HSE06 run on Ca2CuFeO4 (P4/mmm), +3.6% biaxial strain in the (001) plane finished: calculated energy band gap = 0.00 eV
PBEsol run on Li2Br3 (R-3c), lattice parameters set to Li2I3 values finished: DOS near E_F (about ±0.2 eV) = 1.391 states/eV per atom
PBE+U run on LiFeBO3 (Cc) finished: cell volume per atom = 10.1 A^3/atom [expt.: LiFeBO3 (P21/c): volume 9.70 Å³/atom (293 K, diffraction)]
PBE run on GaAl2N3 (P-3m1), (0001) biaxial strain, ε = +1.2% finished: ε_⊥ (normal to the (0001) plane) = -0.275 %
PBEsol run on InGaPSb (Pmm2) finished: G_VRH = 30.18 GPa, Young's modulus (Voigt–Reuss–Hill average) = 77.10 GPa
PBE run on Sn2GeSi (Pmm2), -0.75% uniaxial strain along [100] finished: cell volume per atom = 28.7 A^3/atom
rVV10 run on ordered W0.5Mo0.5Te2 (Pmmn), +1.5% uniaxial strain parallel to [001] finished: lowest zone-centre optic mode frequency (negative when imaginary) = 21.40 1/cm
rSCAN run on GaAlAsSb (P3m1) finished: formation energy from the elements = -0.34 eV atom⁻¹
PBEsol run on FeNiB2 (Pmc2_1), +0.8% uniaxial strain parallel to [010] finished: longest B bond length in the first coordination shell = 2.145 Å, mean lateral strain ε_lat = -0.252 %
r²SCAN run on AlBN2 (R3m) finished: lowest zone-centre optic mode frequency (negative when imaginary) = 318.7 1/cm
PBEsol run on Cr2Tl (I4/mmm), +0.5% uniaxial strain parallel to [001] (remark: without LO-TO splitting) finished: highest optical phonon frequency at Γ = 334 1/cm
PBE+D3(BJ) run on ReSTe (P-6m2) finished: bulk modulus B_0 = 49 GPa
PBE run on CuZnH3 (Pm-3m) finished: lattice constant a = 3.525 Å, calculated density = 5.003 g/cc, average nearest-neighbor distance = 1.909 Å, shortest bond length from Zn to its first coordination sphere = 1.762 Å, longest Zn bond length in the first coordination shell = 1.762 Å
GW (G0W0 from LDA) run on MoSSe (P-3m1), +3% uniaxial strain along [0001] (remark: doubtful) finished: calculated energy band gap = 1.28 eV [expt.: MoSSe (P3m1): optical gap 1.68 eV (film, 1 layer, photoluminescence)]
PBE run on BaCaMn2O6 (P4/mmm), under biaxial strain of +1.5% in the (001) plane, other dimensions fixed (remark: not the ground state; doubtful) finished: DOS near E_F (about ±0.2 eV) = 0.312 states/eV per atom, spin polarization P close to the Fermi level = 88.08 %
PW91 run on ordered Cd0.75Hg0.25Te (P-43m), pressurized to 2 GPa finished: calculated E_g (direct) = 0.454 eV [expt.: Cd0.75Hg0.25Te (alloy, F-43m): optical gap 1.15 eV (film, electrodeposited as x = 0.72, annealed at 300 C with Hg loss, optical absorption)]
PBEsol run on Ti2W5 (Fmmm) finished: formation energy from the elements = -0.04 eV atom⁻¹
MACE-MPA-0 (machine-learned potential) run on β-Fe2PO5 (I41/amd), -0.8% uniaxial strain along [001] finished: cell volume per atom = 11.6 A^3/atom [expt.: unstrained Fe2PO5 (I41/amd): volume 11.13 Å³/atom (17 K, diffraction)]
PBEsol run on Mg2CdZnO4 (P4/mmm), pressurized to 6 GPa (remark: doubtful: the gap is so narrow that the bands may be inverted) finished: directionally averaged hole effective mass (harmonic mean) = 0.634 m0
PBE run on ordered Zr0.5Ti0.5S3, freestanding sheet, biaxial in-plane strain ε = +4.5% (remark: doubtful) finished: VBM depth below vacuum = 5.83 eV
PBE run on PtNi3Ge4 (Cmmm) (remark: doubtful: it includes the strain energy of another functional's geometry) finished: formation energy from the elements = -0.05 eV atom⁻¹
PBE run on cobalt (Fm-3m) finished: elastic Debye temperature θ_D = 506.3 K [expt.: Debye temperature 410 K (cubic)]
r²SCAN run on WC-type niobium nitride, -1% uniaxial strain parallel to [0001] finished: lowest zone-centre optic mode frequency (negative when imaginary) = 527.2 1/cm
RPBE run on beta-LiAl (Fd-3m) finished: DOS near E_F (about ±0.2 eV) = 0.170 states/eV per atom, Fermi velocity averaged over the Fermi surface = 5.659 10⁵ m/s
PBE run on Sc2InN3 (Immm), (001) biaxial strain, ε = +2.4% finished: calculated energy band gap = 1.15 eV
PBE run on La6ZnSnC2 (P4/mmm) finished: cell volume per atom = 28.5 A^3/atom
PBE run on ordered In0.5Ga0.5Se, freestanding sheet, lattice parameters set to InGaS2 values finished: average nearest-neighbor distance = 2.548 Å, vertical height h between the lowest and highest atoms = 5.291 Å, average nearest-neighbor distance at the 3-coordinate Se site = 2.548 Å
PBE run on MgCdTe2 (R3m), +1.5% biaxial strain in the (0001) plane finished: directionally averaged hole effective mass (harmonic mean) = 0.302 m0
WC run on NbWTi2O8 (Cm), under biaxial strain of +1% in the (001) plane, other dimensions fixed finished: calculated energy band gap = 0.00 eV
PBEsol run on CsO3Cl (Pnma) (remark: without LO-TO splitting) finished: highest optical phonon frequency at Γ = 949 1/cm
PBEsol run on ordered CdS0.5Se0.5 (P-4m2), (001) biaxial strain, ε = +3% finished: calculated E_g (direct) = 0.563 eV
PET-MAD-S 1.6 (machine-learned potential) run on CuPt-ordered In0.5Ga0.5Sb (remark: without LO-TO splitting) finished: highest optical phonon frequency at Γ = 204 1/cm